DFT results

crystal	space group	system	measured	method	result
Ti12Ga8N3 (titanium gallium nitride)	R32	-	-	r2SCAN	density 6.09 g/cm³; energy above competing phases 77 meV/atom; cohesive energy 4.92 eV/atom; states at Fermi level 0.70 per eV per atom
AgPd5Te8	F-43m	(111) surface, another cut	-	r2SCAN	surface energy 0.42 J/m2
ZnGa2SnP4 (zinc gallium tin phosphide)	I-42m	-	-	r2SCAN	magnetic moment 0.00 μB/atom
SbTe2	P-3m1	(0001)-oriented surface	-	r2SCAN+rVV10	surface energy 0.20 J/m2
Hf4ON	P2_1/c	(1 0 0)-oriented surface	-	r2SCAN+rVV10	surface energy 2.06 J/m2
As4S5 (tetraarsenic pentasulfide)	P2_1/m	(0 2 1)-oriented surface	-	r2SCAN+rVV10	surface energy 0.20 J/m2
MnFe6Si (manganese iron silicide)	Cmmm	-	-	r2SCAN	mean energy of a set of vacancies 1.62 eV
intermetallic Gd2LuNi9	R-3m	-	-	r2SCAN	spin polarisation of the current, negative for the minority spin -10 %; lowest plasma frequency of any direction 2.47 eV; highest plasma frequency of any direction 3.09 eV; resistivity times mean free path 16.5 10⁻¹⁶ Ω m²; resistivity times mean free path, along the best axis 15.2 10⁻¹⁶ Ω m²; resistivity times mean free path, along the worst axis 19.7 10⁻¹⁶ Ω m²
intermetallic Mg2TiIr3	P-3m1	(0001)-oriented surface	-	r2SCAN	work function 3.98 eV
monoclinic indium vanadate	C2/m	-	InVO4 (Cmcm): volume 13.53 Å³/atom (diffraction)	HSE06	volume 13.8 Å³/atom
Ac2Sb3O9H3	Pnma	-	-	r2SCAN	calculated least direct gap 2.42 eV
intermetallic CaMn4Al8	I4/mmm	(1 1 1)-oriented surface	-	r2SCAN	surface energy 1.42 J/m2